Simulation summary

K2CuVTe4 in Fddd, temperature: 300, carriers: electrons, doping: 19 | strained cells' stresses (r2SCAN+rVV10) | input longitudinal modulus for the AMSET calculation: 29 GPa
BaWS4 in I41/acd | DD-RSH-CAM with spin-orbit coupling | calculated band gap: 3.8 eV
Co2MnSn in Fm-3m | DFT (r2SCAN) | calculated density: 9.19 g cm⁻³ | cohesive energy E_c: 4.12 eV/atom | total DOS at the Fermi energy: 0.38 per eV per atom
Cs3Cu2AlSn2S8 in P422 | hybrid DFT (HSE06) | heat of formation: -0.9 eV/atom
CrGe2 in I4/mcm | DFT-PBEsol | heat of formation: -0.1 eV/atom
(010) BeAu2O3(OH)F surface in Cmcm | r2SCAN+rVV10 | IE (semilocal DFT): 8.41 eV | semilocal electron affinity χ = E_vac − E_C: 6.63 eV
BaAgPoF in P4/nmm, start: HSE06 | G₀W₀@HSE06 with spin-orbit coupling | calculated band gap: 1.5 eV
melilite-type Ba2ZnGe2OS6 | DFT (r2SCAN) | net magnetization: 0.0 μ_B/atom
(12-32) Mg9Zn3GeSe13 surface in R3 | DFT (r2SCAN) | surface energy σ: 0.5 J m⁻²
KBa4O4 in I4/m | hybrid DFT (HSE06) | calculated E_g (direct): 1.68 eV
ordered K0.75Na0.25Ir2ZnGe2 in P4mm | r2SCAN+rVV10 | heat of formation: -0.2 eV/atom
RaBaPt in R-3m | r2SCAN+rVV10 | calculated density: 6.76 g cm⁻³ | signed distance to the hull of all other phases (positive above): 0 meV/atom | cohesive energy E_c: 3.97 eV/atom | total DOS at the Fermi energy: 0.43 per eV per atom
(110) Sr2BiAlO6 surface in P2_1/c | DFT (r2SCAN) | surface energy σ: 0.9 J m⁻²
MgSi2B12 in Pbam | hybrid DFT (HSE06) | calculated band gap: 2.5 eV
Li5AlTe4 in P2_1/m | DFT (r2SCAN) | G: 9 GPa | Young's modulus E: 24 GPa
KIrTe2 in R-3m | hybrid DFT (HSE06) | calculated band gap: 1.6 eV
CsHf12Sb4Te4 in Cmmm | r2SCAN+rVV10 | heat of formation: -0.6 eV/atom
LaB3O6 in C2/c | DFT (r2SCAN) | volume: 11 Å³/atom [experiment: volume 10.53 Å³/atom (diffraction)]
(110) RhPtAs surface in Fm-3m | r2SCAN+rVV10 | surface energy σ: 1.3 J m⁻²
CuMg24Cd7O31F in Cm | r2SCANh | net magnetization: 0.0 μ_B/atom
ThTcCoSi2 in I-4m2 | DFT (r2SCAN) | calculated density: 8.87 g cm⁻³ | signed distance to the hull of all other phases (positive above): 2 meV/atom | cohesive energy E_c: 5.97 eV/atom | total DOS at the Fermi energy: 0.68 per eV per atom
Y4Cd3F18 in I-43m | DFT (r2SCAN) | volume: 12 Å³/atom
BiSbO2S in P-1 | r2SCAN+D4 | calculated band gap: 1.7 eV
Ba2NbAs3 in Pnma, no spin | r2SCAN+rVV10 | volume: 31 Å³/atom